DFT results

Mg3Pt2CuGa3 (P-62m, No. 189) by GGA-PBEsol (remark: without LO-TO splitting) -> highest phonon wavenumber at q = 0 (without LO–TO splitting) 273 cm-1
In3Te4 (R-3m), -1.5% uniaxial strain along [1-100] by rVV10 -> atomic volume 32.3 Å³/atom
Ta2Co (I4/mcm, No. 140) by r²SCAN -> cell length a 6.078 Å, c 4.969 Å, mass per unit volume 15.23 g/cm^3, avg. NN distance rNN 2.559 Å, mean bond length at the Co site for 10-fold coordination 2.574 Å; vs lab value: a = 6.116, c = 4.969 Å (diffraction)
Fr2CuAgTiS4 (C222, No. 21), -1% uniaxial strain along [010] by GGA-PBEsol -> wavenumber of the lowest-lying optical phonon at the Brillouin zone centre (negative if imaginary) 24.63 cm-1, relative permittivity εr (electronic contribution, averaged over directions) 5.664, long-wavelength index of refraction (isotropic average) 2.380
AgCu2Al (I4/mmm, No. 139) by SCAN+rVV10 -> formation energy per atom -0.14 eV per atom
Cs2HgGeSe4 (I-42m), -3.6% uniaxial strain along [110] by GGA-PBEsol -> wavenumber of the lowest-lying optical phonon at the Brillouin zone centre (negative if imaginary) 34.43 cm-1, relative permittivity εr (electronic contribution, averaged over directions) 5.998, long-wavelength index of refraction (isotropic average) 2.449
RbCu3O2 (P-3m1, No. 164) by r²SCAN (remark: without LO-TO splitting) -> highest phonon wavenumber at q = 0 (without LO–TO splitting) 640 cm-1
YScAlN3 (P3m1, No. 156), +2.4% uniaxial strain along [1-100], other dimensions held by PET-OMAD-S (machine-learned potential) -> energy difference ΔE with respect to the unstrained lattice 6.970 meV atom⁻¹, uniaxial normal stress (compression negative) 8.065 GPa
Al4NPAs2 (Amm2) by PET-MAD-S 1.6 (machine-learned potential) -> formation energy per atom -0.62 eV per atom
ordered Mg0.2Cd0.8S0.4Se0.6 (Imm2, No. 44), +3% biaxial strain in the (001) plane, other dimensions held by r²SCAN -> energy difference ΔE with respect to the unstrained lattice 16.49 meV atom⁻¹, avg. in-plane stress (+ = tension) 3.074 GPa
ordered Cd0.2Hg0.6Zn0.2Se (R3m, No. 160) by PET-OMat-S (machine-learned potential) (remark: without LO-TO splitting) -> highest phonon wavenumber at q = 0 (without LO–TO splitting) 202 cm-1
TaN (P-62m, No. 189), at 4 GPa by vdW-DF3-opt2 -> DOS near EF (about ±0.2 eV) 0.097 states/eV per atom
Li7O2Cl3 (I4/mmm, No. 139) by GGA-PBEsol -> mass per unit volume 2.098 g/cm^3, avg. NN distance rNN 2.066 Å, cell length a 3.816 Å, c 20.32 Å, average distance from the Cl site to its first coordination shell 2.692 Å
Rb3AlGa2Bi3H3 (R3, No. 146) by MACE-MPA-0 (machine-learned potential) -> bulk elastic modulus 21 GPa
Sn2TiSe4Te2 (C2/m, No. 12) by rVV10 (remark: doubtful: it relaxed to a cell whose proportions differ from the given one's by over 8%) -> wavenumber of the lowest-lying optical phonon at the Brillouin zone centre (negative if imaginary) -94.99 cm-1
Pb2SSe (I41/amd), at 3 GPa by LDA (remark: without LO-TO splitting) -> highest phonon wavenumber at q = 0 (without LO–TO splitting) 207 cm-1
NaPtAgGe2 (I-4m2, No. 119) by GGA-PBEsol (remark: without LO-TO splitting) -> highest phonon wavenumber at q = 0 (without LO–TO splitting) 236 cm-1
LiSePS (Pm, No. 6) by PET-OMAD-S (machine-learned potential) -> G_VRH 22.57 GPa, Hill Young's modulus EH 55.29 GPa, Poisson's ratio (Hill) 0.225, vL (polycrystal) 4.346 km/s, transverse wave speed cT in a polycrystalline solid 2.588 km/s, Debye temperature (elastic) 323.4 K
Ba2VO4 (I4/mmm), +2% biaxial strain in the (100) plane by PBEsol+SOC -> DOS near EF (about ±0.2 eV) 0.556 states/eV per atom, largest local spin magnetic moment μ_spin 0.713 μB, largest orbital moment magnitude on any atom 0.044 μB
SrCaSn3O8 (Cm, No. 8) by HSE -> theoretical bandgap 4.23 eV
MgAgInTe3 (Cm, No. 8) by optPBE-vdW -> formation energy per atom -0.47 eV per atom
ordered Ba2SiSe1.5S2.5 (P1, No. 1) by r2SCAN+D3(BJ)-ATM -> atomic volume 27.9 Å³/atom
CsKAsF6 (P3m1, No. 156) by HSE -> wavenumber of the lowest-lying optical phonon at the Brillouin zone centre (negative if imaginary) 40.37 cm-1
AgSb (Amm2, No. 38) by GGA-PBEsol -> DOS near EF (about ±0.2 eV) 0.501 states/eV per atom
TiCuAl4 (I4/mmm, No. 139) by PET-MAD-S 1.6 (machine-learned potential) -> formation energy per atom 0.02 eV per atom
ZnRuGa (Cmcm) by r²SCAN -> atomic volume 13.8 Å³/atom
ordered Nb0.75Ta0.25 (Fm-3m, No. 225) by SOGGA -> DOS near EF (about ±0.2 eV) 1.419 states/eV per atom, average vF 5.416 10⁵ m/s, free-carrier plasma energy averaged over all directions 9.173 eV, ⟨ρλ⟩ (orientational average) 3.983 10⁻¹⁶ Ω m²
ordered Sc0.5Al0.5N (P4/nmm, No. 129) by r²SCAN -> formation energy per atom -1.74 eV per atom
Ba2SrCaAg (P4/mmm, No. 123) by r2SCAN+SOC -> DOS near EF (about ±0.2 eV) 0.974 states/eV per atom
Zn2C (P63/mmc, No. 194) by r2SCAN+SOC -> atomic volume 13.9 Å³/atom
LaPdZn2Al (Imm2, No. 44) by HSE -> DOS near EF (about ±0.2 eV) 0.598 states/eV per atom, G_VRH 24.99 GPa, Hill Young's modulus EH 67.80 GPa, Poisson's ratio (Hill) 0.357, vL (polycrystal) 4.106 km/s, transverse wave speed cT in a polycrystalline solid 1.938 km/s
Cu3Co (R-3m) by GGA-PBEsol -> wavenumber of the lowest-lying optical phonon at the Brillouin zone centre (negative if imaginary) 23.51 cm-1